Calculated properties

2H delafossite copper aluminum oxide, at a pressure of 5 GPa / DFT (PBEsol) / volume 9.7 Å³ per atom [lab value: CuAlO2 (P63/mmc) at ambient pressure: volume 9.99 Å³/atom (diffraction)]
β-diniobium nitride (space group P-31m), (0001)-plane biaxial strain: -2.4% / DFT (LDA) / volume 12.6 Å³ per atom
InV3O8 (space group Pnnm) / PBE+U / volume 13.5 Å³ per atom
Ag2F6LiSc (space group Fm-3m), at a pressure of 6 GPa / MACE-MPA-0 (machine-learned potential) / volume 12.1 Å³ per atom
AlCrFeSb (space group P2_1), uniaxial strain ε = +2% along [001] / PET-OMat-S (machine-learned potential) / volume 15.2 Å³ per atom
HgZnSeTe (space group R3m), -1% biaxial strain in the (10-10) plane / DFT (r2SCAN) / volume 28.7 Å³ per atom
Ca2O6ScV (space group I4/m) / DFT (PBEsol) / volume 11.3 Å³ per atom
CoNiSi4 (space group C2/m) / GFN1-xTB (tight binding) / volume 14.2 Å³ per atom
Ba2LaNbO6 (space group C2/m) / DFT (PBEsol) / volume 15.8 Å³ per atom [lab value: volume 16.10 Å³/atom (diffraction)]
CdSeTeZn (space group P3m1) / DFT (PBEsol) / volume 28.1 Å³ per atom
Al2Re (space group P-3m1) / SevenNet-l3i5 (machine-learned potential) / volume 14.1 Å³ per atom
Co9MoV2 (space group R3m) / DFT (PBE) / volume 11.0 Å³ per atom
fluorite-type nickel disilicide, at a pressure of 6 GPa / DFT (PBEsol) / volume 12.6 Å³ per atom [lab value: NiSi2 (Fm-3m) at ambient pressure: volume 13.17 Å³/atom (diffraction)]
CdO6Sc2Sn (space group P-6m2) / DFT (r2SCAN) / volume 13.2 Å³ per atom
pyrochlore La2Ti2O7 (space group Fd-3m) / DFT (r2SCAN) / volume 12.9 Å³ per atom [lab value: La2Ti2O7 (P21): volume 12.65 Å³/atom (diffraction)]
AgCu2Sn (space group Pm) / DFT (PBE) / volume 16.3 Å³ per atom
GeO4Sn (space group Cmmm) / TPSS / volume 11.0 Å³ per atom
Cd2AlNbS6 (space group R3), -0.75% biaxial strain in the (11-20) plane / DFT (PBE) / volume 21.4 Å³ per atom
MoO9W2 (space group Cmmm) / SevenNet-l3i5 (machine-learned potential) / volume 15.6 Å³ per atom
Mo2Se3Te (space group P3m1) / DFT (LDA) / volume 20.7 Å³ per atom
AgAlMo3Nb3 (space group Pmm2), uniaxial strain ε = -1.2% along [010] / DFT (r2SCAN) / volume 16.4 Å³ per atom
AlAs2CoO6 (space group Pmm2) / rev-vdW-DF2 / volume 11.6 Å³ per atom
cubic lithium bismuthide / DFT (PBE) / volume 18.9 Å³ per atom
Li2O4RhSc (space group P-3m1), at a pressure of 7.5 GPa / SevenNet-0+D3(BJ) (machine-learned potential) / volume 11.6 Å³ per atom
LuTaO4 (lutetium tantalate) (space group Cmc2_1), at a pressure of 10 GPa / DFT (PBEsol) / volume 11.9 Å³ per atom [lab value: LuTaO4 (P2/c) at ambient pressure: volume 11.92 Å³/atom (diffraction)]
4H-tin disulfide / r2SCAN+D3(BJ) / volume 23.0 Å³ per atom
AlGa3O6 (space group Cm) / GFN1-xTB (tight binding) / volume 11.1 Å³ per atom
GeMgO6SiZn (space group R3) / rigid-ion Morse (force field) / volume 9.5 Å³ per atom
AuIn3Ni4 (space group P-6m2), at a pressure of 5 GPa / SevenNet-l3i5 (machine-learned potential) / volume 16.4 Å³ per atom
Cu3Se2Te (space group P3m1), (0001)-plane biaxial strain: +1% / PET-OMat-S (machine-learned potential) / volume 21.7 Å³ per atom
NiSe (nickel selenide) (space group R-3m) / DFT (PBE) / volume 15.6 Å³ per atom [lab value: NiSe (P63/mmc): volume 15.51 Å³/atom (diffraction)]
Cu3Ni3Sn2 (space group R-3m), at a pressure of 10 GPa / PET-OMat-S (machine-learned potential) / volume 12.8 Å³ per atom